Simulation summary

Ga3BP3As (Amm2) was studied in r²SCAN (remark: without LO-TO splitting), where its ω_max(Γ) equals 612 1/cm.

tetragonal MgAgZn₂ (#119) was studied in GGA-PBEsol (remark: without LO-TO splitting), where its ω_max(Γ) equals 260 1/cm.

Within PET-MAD-S 1.6 (machine-learned potential), orthorhombic Rb₂AuBr (#63) (lattice fixed to that of Rb₂AuCl) (remark: without LO-TO splitting) is found to have an ω_max(Γ) of 122 1/cm.

trigonal Sn₃Pb₂Si₃ (#156) was studied in PET-OMat-S (machine-learned potential) (remark: without LO-TO splitting), where its ω_max(Γ) equals 303 1/cm.

Within PET-OMAD-S (machine-learned potential), tetragonal Pd₅AuIn₂ (#139) (remark: without LO-TO splitting) is found to have an ω_max(Γ) of 198 1/cm.

Within HSE, La2InGe (P4/mmm) (remark: without LO-TO splitting) is found to have an ω_max(Γ) of 151 1/cm.

Within GGA-PBEsol, cubic KLiSO₄ (#216) (remark: without LO-TO splitting) is found to have an ω_max(Γ) of 1126 1/cm.

Within rVV10, monoclinic BiSbAlS₄Cl (#8) (remark: without LO-TO splitting) is found to have an ω_max(Γ) of 331 1/cm.

Within r²SCAN+rVV10, rhombohedral CaSn₂Br₆ (#166) (lattice fixed to that of CaPb₂Br₆) (remark: without LO-TO splitting) is found to have an ω_max(Γ) of 225 1/cm.

Within GGA-PBEsol, rhombohedral LaPtAuIn (#160) (remark: without LO-TO splitting) is found to have an ω_max(Γ) of 162 1/cm.

Within r²SCAN, K4H4TeS3 (P1) (remark: without LO-TO splitting) is found to have an ω_max(Γ) of 4267 1/cm.

Within GGA-PBEsol, tetragonal PbGeAs₂ (#122) (remark: without LO-TO splitting) is found to have an ω_max(Γ) of 265 1/cm.

rhombohedral Hf₂ZnN (#166) (-1.2% (0001) biaxial strain) was studied in r²SCAN (remark: without LO-TO splitting), where its ω_max(Γ) equals 540 1/cm.

trigonal Tl₂ZrF₆ (#164) (+3% (0001) biaxial strain) was studied in r²SCAN (remark: without LO-TO splitting), where its ω_max(Γ) equals 565 1/cm.

Within MACE-MPA-0 (machine-learned potential), tetragonal Tl₂SCl₄IBr (#107) (lattice fixed to that of Cs₂SCl₄IBr) (remark: without LO-TO splitting) is found to have an ω_max(Γ) of 260 1/cm.

tetragonal Li₂NaZnF₆ (#87) was studied in PET-MAD-S 1.6 (machine-learned potential) (remark: without LO-TO splitting), where its ω_max(Γ) equals 640 1/cm.

Within GGA-PBEsol, CaPtGeSi2 (I4mm) (remark: without LO-TO splitting) is found to have an ω_max(Γ) of 351 1/cm.

Within GGA-PBEsol, tetragonal ZrTiCo₂Cu₂In₂ (#115) (-0.8% (110) biaxial strain) (remark: without LO-TO splitting) is found to have an ω_max(Γ) of 242 1/cm.

Within EAM (force field), orthorhombic TiAg (#51) (remark: without LO-TO splitting) is found to have an ω_max(Γ) of 244 1/cm.

Within rigid-ion Morse (force field), rhombohedral MgO (#160) (remark: without LO-TO splitting) is found to have an ω_max(Γ) of 689 1/cm. As measured, MgO (rocksalt, Fm-3m) has a highest zone-centre phonon of 396 cm⁻¹ (single crystal, 300 K, infrared spectroscopic ellipsometry).

Within GGA-PBEsol, Mg3ZnO4 (Pmm2) (at 16 GPa) (remark: without LO-TO splitting) is found to have an ω_max(Γ) of 635 1/cm.

trigonal InGa₅P₃Sb₃ (#156) ((112̄0) in-plane biaxial strain of -3%, no out-of-plane cell relaxation) was studied in GGA-PBEsol (remark: without LO-TO splitting), where its ω_max(Γ) equals 375 1/cm.

hexagonal Be₅Sc (#191) was studied in GGA-PBEsol (remark: without LO-TO splitting), where its ω_max(Γ) equals 698 1/cm.

Within HSE, antiperovskite La₃InO (under 0.5 GPa) (remark: without LO-TO splitting) is found to have an ω_max(Γ) of 344 1/cm.

Within LDA, orthorhombic ZrRhPtAu (#47) (remark: without LO-TO splitting) is found to have an ω_max(Γ) of 210 1/cm.

In2Ga3AsBi4 (Imm2) was studied in GGA-PBEsol (remark: without LO-TO splitting), where its ω_max(Γ) equals 200 1/cm.

rutile TiO₂ (sheared by +5.4% between the [110] and [001] axes) was studied in r²SCAN (remark: without LO-TO splitting), where its ω_max(Γ) equals 813 1/cm. In experiments on unstrained TiO2 (rutile, P42/mnm), the highest zone-centre phonon is 826 cm⁻¹ (Raman-active B2g mode).

tetragonal MoCuZn₂ (#123) was studied in PET-OMAD-S (machine-learned potential) (remark: without LO-TO splitting), where its ω_max(Γ) equals 244 1/cm.

Within EAM (force field), orthorhombic ZrNi₅ (#65) (uniaxial [010] strain of +0.8%) (remark: without LO-TO splitting) is found to have an ω_max(Γ) of 315 1/cm.

Within optPBE-vdW, tetragonal Pb₂ClF₅ (#107) (remark: without LO-TO splitting) is found to have an ω_max(Γ) of 455 1/cm.

Within r²SCAN, rhombohedral InGa₄AsBi₄ (#160) (remark: without LO-TO splitting) is found to have an ω_max(Γ) of 232 1/cm.

Within PET-OMat-S (machine-learned potential), NaAgH3 (I4/mmm) (remark: without LO-TO splitting) is found to have an ω_max(Γ) of 1258 1/cm.